Computed values

- triclinic Sb4Ta2O11 in P-1, No. 2: r2SCAN computed band gap 3.06 eV
- In4AlP4As in R3m, -2% biaxial strain in the (11-20) plane: PBEsol computed band gap 0.52 eV
- In5P2As3 in I-4m2, -0.8% biaxial strain in the (110) plane: revPBE0 (remark: doubtful: the k-mesh, or the interpolation on it, may be too coarse) computed band gap 1.28 eV; vs measured: In5P2As3 (alloy, F-43m): band gap = 0.79 eV (film, 77 K, photoluminescence)
- Ge2S3Se in Pm: HSE06+D3(BJ) computed band gap 0.89 eV
- rhombohedral InGa3Sb3As7 in R3m, No. 160: PBEsol computed band gap 0.00 eV
- In2AlAs3 in I4/mmm: HSE06 computed band gap 0.00 eV
- Ti2CuAl2 in R3m, -1% uniaxial strain along [0001]: PBEsol computed band gap 0.00 eV
- tetragonal Y2ZnIn in P4/mmm, No. 123: MS2 computed band gap 0.00 eV
- Ca5MgSe6 in P-62m: SG4 computed band gap 2.29 eV
- trigonal Si6C5Sn in P3m1, No. 156: LDA+SOC computed band gap 0.00 eV
- hexagonal SnSSe in P63mc, No. 186: LDA computed band gap 0.58 eV; vs measured: SnSSe (alloy, P-3m1): band gap = 1.59 eV (nanostructure, diffuse reflectance)
- V2FeIr3 in Cmmm: PBEsol computed band gap 0.00 eV
- triclinic C8H8O2Te2 in P-1, No. 2: HSE06+D3 computed band gap 1.18 eV
- orthorhombic Ga6AlNSb6 in Imm2, No. 44: HSE06 computed band gap 0.00 eV
- triclinic C14H4S12 in P-1, No. 2: r2SCAN computed band gap 1.21 eV
- tetragonal Y2BiO2 in I4/mmm, No. 139: revTPSS computed band gap 0.00 eV; vs measured: band gap = 0 eV (a metal, no gap)
- hexagonal InBi2 in P6/mmm, No. 191: PBEsol+SOC computed band gap 0.00 eV
- monoclinic Pb7SnS6Se2 in C2/m, No. 12, -1.5% equibiaxial strain in (100): HSE06 computed band gap 0.41 eV
- trigonal Zr5SSe9 in P3m1, No. 156, at a pressure of 1.5 GPa: r²SCAN+rVV10 computed band gap 0.43 eV
- Sn2SeTe, sheet, ε_biax = -2.4% in plane: GW (G₀W₀@r²SCAN) computed band gap 0.40 eV
- CdPbSSe in R3m: LDA computed band gap 0.33 eV
- monoclinic C7H3IN4 in P21, No. 4: HSE06+D3(BJ) computed band gap 3.50 eV
- ScOF in R-3m: DD-RSH-CAM computed band gap 8.24 eV
- tetragonal Zr4GaB in P4/mcc, No. 124: AM05 computed band gap 0.00 eV
- TiAg2Al in Fm-3m, on the lattice of TiCu2Al: MS2 computed band gap 0.00 eV
- monoclinic NbSeBr2 in C2, No. 5: DD-r²SCANH computed band gap 1.94 eV
- tetragonal Ca3Ag2Ga in P4/mmm, No. 123, +1% equibiaxial strain in (100): HSE06 computed band gap 0.00 eV
- tetragonal CuSnSb2 in I-42d, No. 122: WC computed band gap 0.00 eV
- Pu2Rh2In in P4/mbm, +2.4% uniaxial strain along [100], other dimensions held: HSE06 computed band gap 0.00 eV
- tetragonal CoNiP in P4/nmm, No. 129, -1.5% equibiaxial strain in (100): LDA computed band gap 0.00 eV
- trigonal CaLaNi2Pb2 in P-3m1, No. 164: HSE06 computed band gap 0.00 eV
- tetragonal MgAt2 in I-42d, No. 122: HSE06 computed band gap 3.55 eV